Simulation summary

## InGaTe2 in I4/mcm, at 4 GPa, started as P4/ncc
DFT-LDA results
average volume per atom: 25.0 Å³ per atom

## Al4C2Sn in R3m, rhombohedral
PET-MAD-S 1.6 (machine-learned potential) results
average volume per atom: 15.2 Å³ per atom

## Hf2Ti2VSi3 in Pm, monoclinic, (010) biaxial strain, ε = +0.75%
DFT (PBE) results
average volume per atom: 16.7 Å³ per atom

## NbW2MoS8 in P3m1, trigonal, P = 2 GPa
GFN1-xTB (tight binding) results
average volume per atom: 16.5 Å³ per atom

## HfTi3Si4 in Pm, monoclinic, uniaxial strain ε = +3% along [010]
PET-OMat-S (machine-learned potential) results
average volume per atom: 15.7 Å³ per atom

## Sn4S7Se in Cm, monoclinic, uniaxial strain ε = -2% along [001]
PET-OMat-S+D3(BJ) (machine-learned potential) results
average volume per atom: 23.0 Å³ per atom

## wurtzite AlSb
revPBE+D3(BJ) results
average volume per atom: 28.5 Å³ per atom
measured: AlSb (F-43m): volume = 28.86 Å³/atom (diffraction)

## Fe4CoPdNi2 in Amm2, orthorhombic, (001) biaxial strain, ε = +3%
EAM (force field) results
average volume per atom: 12.3 Å³ per atom

## Zn2PI in R3m, at 0.5 GPa
DFT (PBEsol) results
average volume per atom: 24.7 Å³ per atom

## PbGe in P63mc, hexagonal
DFT (r2SCAN) results
average volume per atom: 31.8 Å³ per atom

## rhombohedral Al4C3 in R-3m, +3% biaxial strain in the (0001) plane
DFT-LDA results
average volume per atom: 11.6 Å³ per atom
measured: unstrained Al4C3 (R-3m): volume = 11.42 Å³/atom (diffraction)

## Ga4As3Bi in Pmm2, orthorhombic
DFT (r2SCAN) results
average volume per atom: 24.8 Å³ per atom